Computed values

Experiment gives the (101) surface of TiO2 (I41/amd) an ionisation energy of 8.07 eV ((101) face, photoelectron spectroscopy). Experiment gives TiO2 (anatase, I41/amd) an electron affinity of 4.2 eV. Calculations on anatase TiO₂(101) (I4₁/amd) with r2SCAN+rVV10 yield an ionisation potential from a semi-local functional of 7.59 eV and a χ (semilocal DFT) of 5.08 eV. With r2SCAN+rVV10, we obtain for the (100) surface of MgIn2Se4 (I-4) an ionisation potential from a semi-local functional of 6.86 eV and a χ (semilocal DFT) of 4.96 eV. Experiment gives GeS (Pnma) an electron affinity of 4.11 eV (photoemission ionisation energy minus band gap). Experiment gives GeS (orthorhombic layered, Pnma) an ionisation energy of 5.74 eV (XPS). Calculations on the (010) surface of GeS (P1) with r2SCAN+rVV10 yield an ionisation potential from a semi-local functional of 5.30 eV and a χ (semilocal DFT) of 4.21 eV. Calculations on the (011̄) face of HgVO₃ (mercury vanadium oxide) (P1̄) (atoms: as cut) with r2SCAN+rVV10 yield an ionisation potential from a semi-local functional of 8.28 eV and a χ (semilocal DFT) of 6.22 eV. Calculations on Sn₂TeO₇(710) (C222₁) with DFT (r2SCAN) yield an ionisation potential from a semi-local functional of 8.78 eV and a χ (semilocal DFT) of 7.50 eV. With r2SCAN+rVV10, we obtain for WO₂F₂(010) (Fmm2) an ionisation potential from a semi-local functional of 9.08 eV and a χ (semilocal DFT) of 5.66 eV. With r2SCAN+rVV10, we obtain for TlSbF₈(001) (P2₁) an ionisation potential from a semi-local functional of 11.14 eV and a χ (semilocal DFT) of 8.45 eV. Calculations on the (01-12) surface of PbMgF6 (R-3) with r2SCAN+rVV10 yield an ionisation potential from a semi-local functional of 11.17 eV and a χ (semilocal DFT) of 7.15 eV. Calculations on the (101̄4) face of CuAuSc₂O₄ (copper gold scandium oxide) (R3̄m) with DFT (r2SCAN) yield an ionisation potential from a semi-local functional of 4.86 eV and a χ (semilocal DFT) of 2.52 eV. With r2SCAN+rVV10, we obtain for 2H-CdI₂(0001) (P3̄m1) an ionisation potential from a semi-local functional of 6.58 eV and a χ (semilocal DFT) of 3.83 eV. With r2SCAN+rVV10, we obtain for ZnInIO₆(110) (P4₂nm) an ionisation potential from a semi-local functional of 8.52 eV and a χ (semilocal DFT) of 7.24 eV. Calculations on CsSbO₃(0001) (R3̄) with r2SCAN+rVV10 yield an ionisation potential from a semi-local functional of 3.90 eV and a χ (semilocal DFT) of 0.82 eV. With r2SCAN+rVV10, we obtain for the (100) surface of InSbO4 (Cmmm) an ionisation potential from a semi-local functional of 7.82 eV and a χ (semilocal DFT) of 6.37 eV. Calculations on the (110) surface of Tl3TaTe4 (I-43m) with r2SCAN+rVV10 yield an ionisation potential from a semi-local functional of 5.09 eV and a χ (semilocal DFT) of 3.41 eV. In the lab, GeSe0.5S0.5 (alloy, Pnma) shows an ionisation energy of 5.6 eV (XPS). With r2SCAN+rVV10, we obtain for ordered GeSe₀.₅S₀.₅(100) (P2₁/m) an ionisation potential from a semi-local functional of 4.92 eV and a χ (semilocal DFT) of 3.78 eV. Calculations on the (110) face of Bi₂ZnTiO₆ (bismuth zinc titanium oxide) (I4mm) with r2SCAN+rVV10 yield an ionisation potential from a semi-local functional of 5.56 eV and a χ (semilocal DFT) of 3.59 eV.